hexagonal yttrium(III) oxide in P-3m1, no. 164
functional: r²SCAN
average lattice thermal conductivity at 300 K: 6.018 W/(m·K)
κL perpendicular to c at 300 K: 6.027 W/(m·K)
κph ∥ c at 300 K: 6.000 W/(m·K)
orientation-averaged phonon thermal conductivity at 300 K for isotopically pure material: 6.020 W/(m·K)
observed: Y2O3 (Ia-3): thermal conductivity = 14 W/(m K) (293 K), thermal conductivity = 12.8 W/(m K) (295 K)

ordered Sn0.375Ge0.625 in P-43m, no. 215
functional: GGA-PBEsol
remark: metallic, and in good metals electrons carry most of the heat; the lattice part leaves out scattering by electrons, so may be too high
average lattice thermal conductivity at 300 K: 22.59 W/(m·K)
orientation-averaged phonon thermal conductivity at 300 K for isotopically pure material: 24.13 W/(m·K)

chernovite (yttrium orthoarsenate)
functional: GGA-PBEsol
average lattice thermal conductivity at 300 K: 11.50 W/(m·K)
κL perpendicular to c at 300 K: 9.563 W/(m·K)
κph ∥ c at 300 K: 15.36 W/(m·K)
orientation-averaged phonon thermal conductivity at 300 K for isotopically pure material: 11.51 W/(m·K)

GaAlO3 in R3m, at 2 GPa
functional: PET-MAD-S 1.6+D3(BJ) (machine-learned potential)
average lattice thermal conductivity at 300 K: 6.768 W/(m·K)
κL perpendicular to c at 300 K: 5.998 W/(m·K)
κph ∥ c at 300 K: 8.308 W/(m·K)
orientation-averaged phonon thermal conductivity at 300 K for isotopically pure material: 6.793 W/(m·K)

LaTlF4 in P4/mmm, no. 123
functional: PET-MAD-S 1.6 (machine-learned potential)
average lattice thermal conductivity at 300 K: 1.950 W/(m·K)
κL perpendicular to c at 300 K: 2.234 W/(m·K)
κph ∥ c at 300 K: 1.382 W/(m·K)
orientation-averaged phonon thermal conductivity at 300 K for isotopically pure material: 1.950 W/(m·K)

ordered Na0.5Li0.5NbO2 in P-3m1, no. 164, superlattice period 1 + 1
functional: r²SCAN
average lattice thermal conductivity at 300 K: 20.09 W/(m·K)
κL perpendicular to c at 300 K: 27.56 W/(m·K)
κph ∥ c at 300 K: 5.136 W/(m·K)
orientation-averaged phonon thermal conductivity at 300 K for isotopically pure material: 20.25 W/(m·K)

ordered Mg0.5Zn0.5Se in P-4m2, no. 115
functional: PET-MAD-S 1.6 (machine-learned potential)
average lattice thermal conductivity at 300 K: 17.31 W/(m·K)
κL perpendicular to c at 300 K: 18.32 W/(m·K)
κph ∥ c at 300 K: 15.30 W/(m·K)
orientation-averaged phonon thermal conductivity at 300 K for isotopically pure material: 18.62 W/(m·K)

β-GaS in P63/mmc
functional: r2SCAN+D3(BJ)
average lattice thermal conductivity at 300 K: 26.38 W/(m·K)
κL perpendicular to c at 300 K: 38.66 W/(m·K)
κph ∥ c at 300 K: 1.814 W/(m·K)
orientation-averaged phonon thermal conductivity at 300 K for isotopically pure material: 28.50 W/(m·K)
observed: thermal conductivity = 10 W/(m K) (single crystal, in the basal plane, 295 K, steady-state heat flow)